First-principles data

PET-OMat-S (machine-learned potential) run on rock-salt VC (remark: without LO-TO splitting) finished: highest zone-center phonon = 563 cm-1
GGA-PBE run on Ta2NbN3 (P-6, #174), (0001)-plane biaxial strain: -3.6% finished: volume = 11.0 Å³/atom
DFT-LDA run on LiPbI3 (Pm-3m) finished: volume = 46.9 Å³/atom
PBE+D4 run on CuBiO2 (P4mm, #99) finished: volume = 14.2 Å³/atom
GGA-PBE run on CoMnAs2 (Pmn21), at 12 GPa finished: volume = 12.9 Å³/atom
GFN1-xTB (tight binding) run on InGaAl8As10 (Cm, #8), (100)-plane biaxial strain: +2% finished: volume = 22.8 Å³/atom
DFT-LDA run on hcp Ag, initially HCP (remark: doubtful: it includes the strain energy of another functional's geometry) finished: energy relative to the fcc structure = 4.59 meV/atom
rigid-ion Morse (force field) run on GeSi3O8 (P321, #150), (0001)-plane biaxial strain: +2% (remark: doubtful) finished: volume = 18.2 Å³/atom
GGA-PBE run on Zr4V4W3Re (C2/m, #12), ε_[100] = +1%, uniaxial finished: lattice constant a = 9.275 Å, lattice constant b = 5.288 Å, lattice constant c = 9.106 Å, density = 10.32 g/cm³, mean distance to the nearest neighbour = 2.778 Å, shortest distance from Re to its first shell of neighbours = 2.617 Å
GGA-PBE run on HfTi3Si3Ge (Pm, #6), +2% axial strain along [001] at fixed cross-section finished: density of states within about 0.2 eV of the Fermi level = 0.329 states/eV per atom, energy relative to the unstrained cell = 3.929 meV/atom, uniaxial stress, positive in tension = 3.988 GPa
HSE06@PBE run on Sn2HfGeN4 (Cm, #8), ε_[100] = +2.25%, uniaxial finished: calculated band gap = 1.94 eV
r²SCAN run on trigonal Mg3Sb2, (0001)-plane biaxial strain: -2.25% finished: energy relative to the unstrained cell = 9.781 meV/atom, mean in-plane stress, positive in tension = -2.753 GPa
GGA-PBE run on TaCr5N6 (P-6m2), at 6 GPa finished: change in volume = -1.710 %
GGA-PBEsol run on BaTiO3 (Amm2) finished: volume = 12.8 Å³/atom [experiment: volume = 12.85 Å³/atom (diffraction)]
GGA-PBEsol run on CuAlO2 (I-42d, #122), (001)-plane biaxial strain: +2.4% finished: lattice constant a = 4.622 Å, lattice constant c = 8.256 Å, density = 4.614 g/cm³, mean distance to the nearest neighbour = 1.862 Å, shortest distance from O to its first shell of neighbours = 1.778 Å, longest distance from O to its first shell of neighbours = 1.778 Å [experiment: unstrained CuAlO2 (rhombohedral, R-3m): density = 5.104 g/cm³ (X-ray)]
GGA-PBEsol run on Hf4C3N (Pm-3m, #221) finished: density of states within about 0.2 eV of the Fermi level = 0.174 states/eV per atom
HSE06@PBE run on LiBGeO4 (I-4, #82), (001)-plane biaxial strain: -2.4% finished: calculated smallest direct gap = 7.051 eV
r²SCAN run on hcp La (remark: without LO-TO splitting) finished: highest zone-center phonon = 59 cm-1
DFT-LDA run on bct Sn (I4/mmm, #139) finished: density of states within about 0.2 eV of the Fermi level = 0.550 states/eV per atom, mean Fermi velocity = 14.68 10⁵ m/s, shear modulus (Hill average) = 11.88 GPa, Young's modulus (Hill average) = 33.31 GPa, elastic constant C11 = 63.90 GPa, elastic constant C12 = 47.20 GPa [experiment: Sn (tetragonal, I41/amd): shear modulus = 18.4 GPa; Sn (β (tetragonal), I41/amd): Young's modulus = 44 GPa]
optB86b-vdW run on NiSe (R3m, #160) finished: density of states within about 0.2 eV of the Fermi level = 0.549 states/eV per atom
GGA-PBE run on Co2Ag3Cu11 (P3m1, #156) (remark: doubtful: it includes the strain energy of another functional's geometry) finished: formation energy = 0.24 eV/atom
GFN1-xTB (tight binding) run on NbPtS4, sheet (remark: doubtful: the average over energy may be far from the value at the Fermi level itself, and can even change the other way) finished: density of states within about 0.2 eV of the Fermi level = 0.767 states/eV per atom
GGA-PBEsol run on Cd2Mg6S5Se3 (P3m1), +3% biaxial strain in the (0001) plane finished: strain normal to the (0001) plane = -2.774 %
PBE+D3(BJ) run on TiSiS2 (Pmm2, #25), ε_[100] = +1.5%, uniaxial finished: longest distance from Ti to its first shell of neighbours = 2.524 Å, mean transverse strain = -0.490 %
DFT-LDA run on Ti2W2Cu (Cm, #8), ε_[010] = -1%, uniaxial finished: density of states within about 0.2 eV of the Fermi level = 1.036 states/eV per atom
RPBE run on M'-YTaO4 (P2/c) (remark: doubtful: it includes the strain energy of another functional's geometry) finished: energy relative to the P-4m2 structure = -241.6 meV/atom
SevenNet-0+D3(BJ) (machine-learned potential) run on ScGaAl2N4 (P-42m, #111) finished: shear modulus (Hill average) = 72.51 GPa, Young's modulus (Hill average) = 192.2 GPa, elastic constant C11 = 234.1 GPa, elastic constant C12 = 155.1 GPa, elastic constant C13 = 156.0 GPa, elastic constant C33 = 244.8 GPa
r²SCAN+D4 run on Cu2SeBr2 (Pmmm), on the lattice of Cu2SBr2 finished: density of states within about 0.2 eV of the Fermi level = 0.780 states/eV per atom
GGA-PBEsol run on HgMnSSe (Cm, #8), (001)-plane biaxial strain: +1.5% finished: lattice constant a = 7.095 Å, lattice constant b = 4.192 Å, lattice constant c = 6.655 Å, density = 6.151 g/cm³, mean distance to the nearest neighbour = 2.431 Å, shortest distance from Mn to its first shell of neighbours = 2.341 Å
GLLB-SC run on BaSr2MgGe2O8 (P-3m1, #164), (0001)-plane biaxial strain: -4.5% finished: calculated band gap = 6.81 eV
optB88-vdW run on YHf2Nb (Pmm2, #25) finished: density of states within about 0.2 eV of the Fermi level = 1.047 states/eV per atom, mean Fermi velocity = 2.634 10⁵ m/s
PET-OMAD-S (machine-learned potential) run on Hf3Zr3C2N2 (Pm, #6), (010)-plane biaxial strain: +0.8% finished: energy relative to the unstrained cell = 1.982 meV/atom, mean in-plane stress, positive in tension = 2.792 GPa